PET-OMAD-S (machine-learned potential) predicts that delafossite CuRhO2 in R-3m has a volume of 11.5 Å³/atom. In the lab, it shows a volume of 11.71 Å³/atom (diffraction). DFT-LDA gives CrB-type NiB (under 3 GPa) a volume of 7.6 Å³/atom. Experiment gives NiB (Cmcm) at ambient pressure a volume of 8.02 Å³/atom (diffraction).